{"formula": "Fe₅Y", "sg": "#191", "xc": "DFT-PBEsol", "density of states within about 0.2 eV of the Fermi energy [states/eV per atom]": 0.894, "near-EF spin polarization [%]": 8.74, "largest atomic spin magnetic moment [μ_B]": 1.979}
{"formula": "LuSe", "sg": "#194", "xc": "DFT-PBEsol", "cell volume per atom [Å^3/atom]": 21.7, "lab value": "LuSe (Fm-3m): volume 21.67 Å³/atom (diffraction)"}
{"formula": "BiSbTe₃", "sg": "#12", "xc": "DFT-r2SCAN", "calculated band gap Eg [eV]": 0.19}
{"formula": "VZr₂N₃", "sg": "#71", "xc": "DFT-PBE", "density of states within about 0.2 eV of the Fermi energy [states/eV per atom]": 0.449, "near-EF spin polarization [%]": 27.44, "largest atomic spin magnetic moment [μ_B]": 1.476}
{"formula": "orthorhombic tridymite (SiO2)", "sg": "C2221", "xc": "DFT (LDA)", "cell volume per atom [Å^3/atom]": 14.6, "lab value": "volume 15.08 Å³/atom (diffraction)"}
{"formula": "MgSiO₃", "sg": "#155", "xc": "GW (G₀W₀@PBEsol)", "calculated band gap Eg [eV]": 7.53, "lab value": "MgSiO3 (enstatite, Pbca): band gap 8.8 eV (300 K, normal-incidence specular reflectance)"}
{"formula": "NiCo₃Ge₄", "sg": "#146", "case": "+1.6% equibiaxial strain in (0001), other strain components zero", "xc": "DFT (LDA)", "remark": "doubtful: the k-mesh, or the interpolation on it, may be too coarse", "density of states within about 0.2 eV of the Fermi energy [states/eV per atom]": 0.436}
{"formula": "V₃HfO₈", "sg": "#47", "xc": "PET-OMat-S (machine-learned potential)", "cell volume per atom [Å^3/atom]": 11.0}